crystal & symmetry & method & result & experimental value \\
\hline
CdSeO4 (cadmium selenate) & Pmn2_1, No. 31 & HSE06 & calculated least direct gap 4.35 eV & - \\
AlAsO4 (aluminum orthoarsenate) & I-4, No. 82 & HSE06 & calculated least direct gap 6.58 eV; density 2.73 g/cm³; energy above competing phases -123 meV/atom & AlAsO4 (alarsite, P3121): density 3.32 g/cm³ \\
Tl2HgSnTe4 & I-42m, No. 121 & HSE06 & calculated least direct gap 0.81 eV & - \\
MoSb2O6 & Pc, No. 7 & HSE06 & calculated least direct gap 2.65 eV & - \\
CuPSe & Cc & r2SCAN & calculated least direct gap 0.60 eV & - \\
BiPaO4 & R-3m, No. 166 & HSE06 & calculated least direct gap 4.32 eV & - \\
Cd3AsSeCl & Cm & r2SCAN & calculated least direct gap 0.55 eV & - \\
matlockite (PbClF) & P4/nmm & HSE06 & calculated least direct gap 4.59 eV & band gap 5.2 eV (single crystal, reflection spectroscopy) \\